Simulation summary

With PBE, we obtain for cubic Ba2YbSbO6 (Fm-3m) (remark: 4f levels left out) a calculated band gap of 3.2 eV. With PBE0@PBE, we obtain for thortveitite-type Mg2As2O7 (biaxially strained by +1.5% in the (010) plane) a calculated band gap of 5.8 eV. Calculations on oldhamite (CaS) with PBEsol yield a calculated band gap of 2.2 eV. In experiments on it, the band gap is 4.4 eV. Calculations on ZnP2O6 (Cc) (-0.5% uniaxial strain along [010]) with PBEsol yield a calculated band gap of 4.8 eV. Calculations on tetragonal InPS4 (I-4) (at a pressure of 3 GPa) with PBE yield a calculated band gap of 2.3 eV. When InPS4 (I-4) at ambient pressure is measured, the band gap is 3.44 eV. With HSE06, we obtain for Ba2ScNbO6 (I4/mmm) (on the lattice of Sr2ScNbO6) a calculated band gap of 4.2 eV. With PBEsol, we obtain for rock-salt InN (+1.5% [001] uniaxial strain, lateral dimensions fixed) a calculated band gap of 0.0 eV. When unstrained InN (phase not stated) is measured, the band gap is 0.7 eV (approximate, revised value). Calculations on tetragonal ordered Sn0.5Si0.5C (P-4m2) with HSE06 yield a calculated band gap of 1.9 eV.